Computed values

formula, symmetry, system, functional, remark, mean atomic volume [Å3/atom], lab value
SrLaS2F, No. 129, -, PET-MAD-S 1.6 (machine-learned potential), -, 24, -
InBiSe, No. 11, -, r2SCAN+D3(BJ), -, 33, -
beta-yttrium disilicate, No. 12, -, LDA, -, 13, "volume 12.91 Å³/atom (100 K, diffraction)"
BeHg4Se5, No. 82, -, r2SCAN+SOC, -, 26, -
ordered Si0.5Ge0.1Sn0.4, No. 119, at 4 GPa, LDA, -, 24, -
Ba2CN2Cl2, No. 12, -, r2SCAN, -, 25, -
GaAl2BP4, Pmm2, at 4.5 GPa, PBEsol+D3(BJ), -, 17, -
AuAlSe2, No. 84, -, r2SCAN, doubtful: two programs disagree under PBEsol, 29, -
Rb2TaSBr5, No. 107, -, r2SCAN+rVV10, -, 31, -
BaGaH5, No. 216, -, PBEsol, -, 11, -
Sc2GaN3, No. 156, -, r2SCAN, -, 13, -
cubic dititanium carbide, -, -, GFN1-xTB (tight binding), -, 13, -
TiPtAg, No. 129, -, AM05, -, 16, -
CaMgScAg3, I4/mmm, -, HSE06, -, 22, -
ordered CdSe0.2Te0.8, No. 160, -, HSE06, -, 34, -
Ti2W3, No. 166, -, LDA, -, 15, -
ordered Sn0.25Si0.25Ge0.5, No. 156, at 1.5 GPa, PBEsol+SOC, -, 24, -
Ti4CO, No. 10, -, HSEsol, -, 12, -
HgSbP, No. 156, -, rVV10, -, 29, -
MgIr2Sn2, P-3m1, -1.5% biaxial strain in the (11-20) plane, HISS+SOC, -, 18, -
Ta2HfAl9, No. 69, -, r2SCAN-L, -, 16, -
CaCd3F8, No. 221, -, WC, -, 13, -
PdSe2, Pa-3, at 4 GPa, PET-OMAD-S (machine-learned potential), -, 19, PdSe2 (Pbca) at ambient pressure: volume 21.20 Å³/atom (diffraction)
WAl2, Cmcm, at 1.5 GPa, r2SCAN+rVV10+SOC, -, 15, -
NiAlCu2, No. 119, -, HSE06, -, 12, -
AlB2-type scandium diboride, -, -, TM, -, 10, volume 10.08 Å³/atom (diffraction)
SrSnSe2, No. 8, -, r2SCAN-L, -, 30, -
RbBeCl3, No. 36, -, r2SCAN, -, 27, -
In3BP4, No. 25, -, PET-MAD-S 1.6 (machine-learned potential), -, 22, -
TaNb5As2P4, Imm2, -1% biaxial strain in the (001) plane, PET-OMAD-S (machine-learned potential), -, 16, -
CsSrH2F, No. 123, at 0.5 GPa, HSE06, -, 22, -
AuAgCuZn, No. 216, -, r2SCAN, -, 15, -